According to mBEEF, K4SeTe in R-3m has a formation energy of -1.23 eV/atom.
According to LDA, Ti$_2$PtPd in Cmmm has a formation energy of -0.77 eV/atom.
According to mBEEF, HfCu$_3$S$_4$ in P$\bar{4}$3m has a formation energy of -0.69 eV/atom.
According to TM, CdZn$_4$Se$_4$Te in Imm2 (remark: doubtful: it includes the strain energy of another functional's geometry) has a formation energy of -0.52 eV/atom.
At the r2SCAN level, NaZnAs in P$\bar{6}$m2 shows a formation energy of -0.51 eV/atom.
At the r2SCAN level, TiFe$_4$Au in F$\bar{4}$3m (remark: doubtful) shows a formation energy of -0.11 eV/atom.
At the MS-B86bl level, Cd$_2$HgMgS$_4$ in Pmm2 shows a formation energy of -0.66 eV/atom.
According to r2SCAN, CuAu-ordered CuInS2 in P-4m2 has a formation energy of -0.66 eV/atom. When CuInS2 (I-42d) is measured, the formation enthalpy is -222 kJ/mol (give or take 0.034, from 902 to 1,110 K, by Knudsen-cell mass spectrometry).
According to optB88-vdW, Sr$_6$Te$_5$Se in C2/m (remark: doubtful: it includes the strain energy of another functional's geometry) has a formation energy of -1.90 eV/atom.
At the LDA level, Sc$_3$InAlN$_5$ in Imm2 (remark: doubtful: it includes the strain energy of another functional's geometry) shows a formation energy of -1.62 eV/atom.
At the PBEsol+SOC level, fluorite-type LaH$_2$ (remark: doubtful: it includes the strain energy of another functional's geometry) shows a formation energy of -0.67 eV/atom. Experimentally, it has a formation enthalpy of -208 kJ/mol (298 K).
According to HSE06, WAlS$_4$ in Cmmm has a formation energy of -0.56 eV/atom.
According to HSE06, corundum-type Mn$_2$O$_3$ has a formation energy of -1.70 eV/atom. Experiment gives Mn2O3 (phase not stated) a formation enthalpy of -971 kJ/mol (298 K).
According to r2SCAN-L, CdZrIrNi in F$\bar{4}$3m has a formation energy of -0.39 eV/atom.
According to PBEsol, Mn$_3$Ni in Pm$\bar{3}$m (remark: doubtful) has a formation energy of -0.01 eV/atom.
According to HSE06, AgAl$_4$ in R$\bar{3}$m has a formation energy of -0.02 eV/atom.